First-principles data

γ-molybdenum monocarbide (P-6m2), at 20 GPa by PBEsol → volume 9.7 A^3/atom
Cr3Si-type V3Pt by LDA → volume 13.1 A^3/atom [experiment: volume 13.89 Å³/atom (diffraction)]
half-Heusler LiAlSi by PBEsol → volume 17.2 A^3/atom [experiment: volume 17.38 Å³/atom (diffraction)]
rhombohedral antimony, at 0.5 GPa by LDA → volume 28.6 A^3/atom [experiment: Sb (R-3m) at ambient pressure: volume 30.20 Å³/atom (diffraction)]
O3-NaScO2, at 4 GPa by WC → volume 11.2 A^3/atom [experiment: NaScO2 (R-3m) at ambient pressure: volume 11.77 Å³/atom (diffraction)]
antifluorite lithium selenide (Fm-3m) by PBE → volume 18.1 A^3/atom [experiment: volume 18.05 Å³/atom (diffraction)]
hexagonal niobium nitride (P6_3mc) by r2SCAN → volume 13.1 A^3/atom [experiment: NbN (Fm-3m): volume 10.50 Å³/atom (diffraction)]
tetragonal MgHgS2 (magnesium mercury sulfide) (P-4m2), under biaxial strain of +2% in the (001) plane by PBEsol → volume 24.0 A^3/atom
orthorhombic Cu-Al compound CuAl (Pmmn) by EAM (force field) (remark: doubtful: it relaxed to a cell whose proportions differ from the given one's by over 8%) → volume 14.5 A^3/atom [experiment: CuAl (C2/m): volume 14.03 Å³/atom (diffraction)]
trigonal Zr2As2S (P-3m1) by PET-MAD-S 1.6 (machine-learned potential) → volume 22.1 A^3/atom
CsCl-type SiOs by rev-vdW-DF2 → volume 12.9 A^3/atom [experiment: SiOs (P213): volume 13.22 Å³/atom (diffraction)]
tetragonal TaNbC2 (tantalum niobium carbide) (P4/mmm) by r2SCAN → volume 11.2 A^3/atom
zincite (zinc oxide), under biaxial strain of +2.4% in the (0001) plane by PBEsol → volume 12.0 A^3/atom [experiment: unstrained ZnO (P63mc): volume 11.90 Å³/atom (293 K, diffraction)]
beta-PdZn (P4/mmm) by PBE → volume 14.4 A^3/atom [experiment: volume 14.06 Å³/atom (diffraction)]
hexagonal lithium borocarbide (P6_3/mmc) by r2SCAN → volume 7.6 A^3/atom
WHfSi (I4mm) by MACE-MPA-0 (machine-learned potential) → volume 16.5 A^3/atom
c-boron phosphide by PBEsol → volume 11.5 A^3/atom [experiment: volume 11.77 Å³/atom (diffraction)]
Ti2AlC MAX phase by BLYP → volume 14.6 A^3/atom
CaAl2Si2-type BaMg2As2 (P-3m1) by LDA → volume 25.7 A^3/atom
rhombohedral NaYSe2 (sodium yttrium selenide) (R-3m) by LAK → volume 26.1 A^3/atom
tetragonal MgCdS2 (magnesium cadmium sulfide) (P-4m2) by PBEsol → volume 23.6 A^3/atom
trigonal HfSiC2 (P3m1), under biaxial strain of +0.8% in the (0001) plane by PBEsol → volume 13.1 A^3/atom
ScInN2 (I-42d) by PBEsol → volume 14.8 A^3/atom
L12 Pt3Zn (Pm-3m) by PET-OMAD-S (machine-learned potential) → volume 14.5 A^3/atom [experiment: volume 14.75 Å³/atom (diffraction)]
wurtzite cadmium selenide (P6_3mc) by PBE → volume 29.6 A^3/atom [experiment: volume 28.05 Å³/atom (diffraction)]
trigonal AlBN2 (P3m1) by PBEsol → volume 8.2 A^3/atom
hexagonal TiWN2 (titanium tungsten nitride) (P-6m2) by PBEsol → volume 9.7 A^3/atom
D022 TaAl3 (I4/mmm) by PBE → volume 15.9 A^3/atom [experiment: volume 15.75 Å³/atom (293 K, diffraction)]
rock salt magnesium sulfide by PBEsol → volume 17.4 A^3/atom [experiment: volume 17.61 Å³/atom (diffraction)]
cubic magnesium oxide (Fm-3m), uniaxial strain ε = -1.6% along [001] by rigid-ion Morse (force field) → volume 9.5 A^3/atom [experiment: unstrained MgO (Fm-3m): volume 9.34 Å³/atom (300 K, diffraction)]
alpha-zirconium, uniaxial strain ε = +2.4% along [11-20] by PET-OMat-S (machine-learned potential) → volume 23.5 A^3/atom [experiment: unstrained Zr (P63/mmc): volume 23.28 Å³/atom (diffraction)]
tetragonal Ti-Ta-Al compound TiTaAl2 (P4/mmm) by PBE → volume 16.5 A^3/atom